{"formula": "monoclinic AlBiSe3", "sg": "C2/m, #12", "xc": "rVV10", "frequency of the lowest Γ-point optical mode (negative values denote imaginary frequencies) [cm^-1]": 19.38}
{"formula": "orthorhombic SrSnSSe", "sg": "Pmm2, #25", "xc": "DFT (PBEsol)", "frequency of the lowest Γ-point optical mode (negative values denote imaginary frequencies) [cm^-1]": 39.28}
{"formula": "hexagonal TiPtGe", "sg": "P-6m2, #187", "xc": "DFT (PBEsol)", "frequency of the lowest Γ-point optical mode (negative values denote imaginary frequencies) [cm^-1]": 92.82}
{"formula": "chalcopyrite-type CuPN2", "case": "+1.6% uniaxial deformation along [001]", "xc": "DFT (r2SCAN)", "frequency of the lowest Γ-point optical mode (negative values denote imaginary frequencies) [cm^-1]": 119.2, "isotropic average of the lattice thermal conductivity tensor at 300 K [W/(m K)]": 16.06, "lattice thermal conductivity perpendicular to the c axis at 300 K [W/(m K)]": 15.05, "lattice thermal conductivity parallel to c (300 K) [W/(m K)]": 18.08, "isotopically pure lattice thermal conductivity κ_pure at 300 K, averaged over x, y and z [W/(m K)]": 16.12}
{"formula": "trigonal Cu2Ga3", "sg": "P-3m1, #164", "xc": "hybrid DFT (HSE06)", "frequency of the lowest Γ-point optical mode (negative values denote imaginary frequencies) [cm^-1]": 83.51}
{"formula": "NbCrN", "sg": "P4/nmm", "case": "+3% shear strain between [100] and [001]", "xc": "DFT (PBEsol)", "frequency of the lowest Γ-point optical mode (negative values denote imaginary frequencies) [cm^-1]": 138.6}
{"formula": "monoclinic KSnFI2", "sg": "P21/m, #11", "xc": "optB88-vdW", "frequency of the lowest Γ-point optical mode (negative values denote imaginary frequencies) [cm^-1]": 30.08}
{"formula": "cubic BeTe (beryllium telluride)", "sg": "F-43m, #216", "case": "strained +2.25% in shear between [110] and [001]", "xc": "DFT (PBEsol)", "frequency of the lowest Γ-point optical mode (negative values denote imaginary frequencies) [cm^-1]": 466.1}
{"formula": "Rb3OI", "sg": "Pm-3m", "xc": "N12", "frequency of the lowest Γ-point optical mode (negative values denote imaginary frequencies) [cm^-1]": 32.80, "Δn (ne − no)": 0.000}
{"formula": "tetragonal CsAgPo", "sg": "P4/nmm, #129", "case": "biaxially strained by +1% in the (001) plane", "xc": "DFT (r2SCAN)", "frequency of the lowest Γ-point optical mode (negative values denote imaginary frequencies) [cm^-1]": 19.56}
{"formula": "cubic Pd2AgZn", "sg": "Fm-3m, #225", "case": "under 16 GPa", "xc": "CHGNet 0.3.0 (machine-learned potential)", "frequency of the lowest Γ-point optical mode (negative values denote imaginary frequencies) [cm^-1]": 149.0}
{"formula": "monoclinic LaGaSe2", "sg": "P21, #4", "case": "under 1 GPa", "xc": "DFT (r2SCAN)", "frequency of the lowest Γ-point optical mode (negative values denote imaginary frequencies) [cm^-1]": 25.85}
{"formula": "trigonal SrCoO6Br", "sg": "P312, #149", "case": "lattice fixed to that of SrCoO6I", "xc": "DFT (r2SCAN)", "frequency of the lowest Γ-point optical mode (negative values denote imaginary frequencies) [cm^-1]": 115.3}
{"formula": "tetragonal NbHfCN", "sg": "I-4m2, #119", "xc": "MACE-MPA-0 (machine-learned potential)", "frequency of the lowest Γ-point optical mode (negative values denote imaginary frequencies) [cm^-1]": 129.7}
{"formula": "rhombohedral In2Se (diindium selenide)", "sg": "R-3m, #166", "xc": "DFT (PBEsol)", "frequency of the lowest Γ-point optical mode (negative values denote imaginary frequencies) [cm^-1]": 50.27}
{"formula": "tetragonal Nb5Cu", "sg": "P4/mmm, #123", "xc": "DFT (PBEsol)", "frequency of the lowest Γ-point optical mode (negative values denote imaginary frequencies) [cm^-1]": 84.03, "e-ph resistivity at 300 K (I ∥ ab) [μΩ cm]": 20.49, "c-axis ρe-ph at 300 K [μΩ cm]": 34.92, "e-ph coupling constant": 0.832, "electron mean free path λ (300 K) [nm]": 3.519}
{"formula": "monoclinic Sn7Se2Te5", "sg": "C2/m, #12", "xc": "MACE-MPA-0 (machine-learned potential)", "frequency of the lowest Γ-point optical mode (negative values denote imaginary frequencies) [cm^-1]": -31.76}
{"formula": "trigonal NaIrS2", "sg": "P-3m1, #164", "xc": "PET-OMAD-S (machine-learned potential)", "frequency of the lowest Γ-point optical mode (negative values denote imaginary frequencies) [cm^-1]": 115.2}
{"formula": "tetragonal SrScIn", "sg": "P4/nmm, #129", "xc": "PET-OMAD-S (machine-learned potential)", "frequency of the lowest Γ-point optical mode (negative values denote imaginary frequencies) [cm^-1]": 79.13}
{"formula": "tetragonal NaAgPo", "sg": "P4/nmm, #129", "xc": "PET-MAD-S 1.6 (machine-learned potential)", "frequency of the lowest Γ-point optical mode (negative values denote imaginary frequencies) [cm^-1]": 31.56}
{"formula": "MgYAu2Cd2", "sg": "P-3m1", "xc": "HSE12s", "frequency of the lowest Γ-point optical mode (negative values denote imaginary frequencies) [cm^-1]": 48.45}
{"formula": "tetragonal Ir2AuZn3", "sg": "P4/mmm, #123", "xc": "hybrid DFT (HSE06)", "frequency of the lowest Γ-point optical mode (negative values denote imaginary frequencies) [cm^-1]": 77.69}
{"formula": "hexagonal YNi2Zn", "sg": "P63/mmc, #194", "xc": "SevenNet-0 (machine-learned potential)", "frequency of the lowest Γ-point optical mode (negative values denote imaginary frequencies) [cm^-1]": 74.40}
{"formula": "Ruddlesden-Popper distrontium titanate", "case": "strained +2.4% in shear between [110] and [001]", "xc": "r2SCAN+D3(BJ)-ATM", "frequency of the lowest Γ-point optical mode (negative values denote imaginary frequencies) [cm^-1]": 119.7, "average ε∞": 4.556, "static refractive index n(0) averaged over directions": 2.135, "experiment": "unstrained Sr2TiO4 (I4/mmm): electronic permittivity = 4.5 (powder, infrared reflectivity fit)"}
{"formula": "hexagonal MgAgZn", "sg": "P-6m2, #187", "xc": "PET-MAD-S 1.6 (machine-learned potential)", "frequency of the lowest Γ-point optical mode (negative values denote imaginary frequencies) [cm^-1]": 82.23}
{"formula": "PbSe2", "sg": "Pa-3", "case": "+2.4% biaxial strain in the (111) plane", "xc": "DFT-LDA", "frequency of the lowest Γ-point optical mode (negative values denote imaginary frequencies) [cm^-1]": 15.32}
{"formula": "tetragonal HfV2Al4", "sg": "I4/mmm, #139", "case": "lattice fixed to that of HfV2Ga4", "xc": "DFT (r2SCAN)", "frequency of the lowest Γ-point optical mode (negative values denote imaginary frequencies) [cm^-1]": 121.1}
{"formula": "tetragonal ZnRh2NiC", "sg": "P4/mmm, #123", "xc": "DFT (PBEsol)", "frequency of the lowest Γ-point optical mode (negative values denote imaginary frequencies) [cm^-1]": 94.78}
{"formula": "Nb2VSi2", "sg": "P4/mbm", "xc": "DFT (PBEsol)", "frequency of the lowest Γ-point optical mode (negative values denote imaginary frequencies) [cm^-1]": 105.6, "e-ph resistivity at 300 K (I ∥ ab) [μΩ cm]": 40.85, "c-axis ρe-ph at 300 K [μΩ cm]": 90.35, "e-ph coupling constant": 0.521, "electron mean free path λ (300 K) [nm]": 2.931}
{"formula": "cubic NiIn2", "sg": "Fm-3m, #225", "xc": "DFT-LDA", "frequency of the lowest Γ-point optical mode (negative values denote imaginary frequencies) [cm^-1]": 144.2}
{"formula": "trigonal Pb2HgZnS4", "sg": "P3m1, #156", "case": "lattice fixed to that of Cd2HgZnS4", "xc": "DFT (r2SCAN)", "frequency of the lowest Γ-point optical mode (negative values denote imaginary frequencies) [cm^-1]": -50.93}
{"formula": "monoclinic InGa2AlSb2As2", "sg": "Cm, #8", "case": "-3% [001] uniaxial strain, lateral dimensions fixed", "xc": "DFT (PBEsol)", "frequency of the lowest Γ-point optical mode (negative values denote imaginary frequencies) [cm^-1]": 41.16}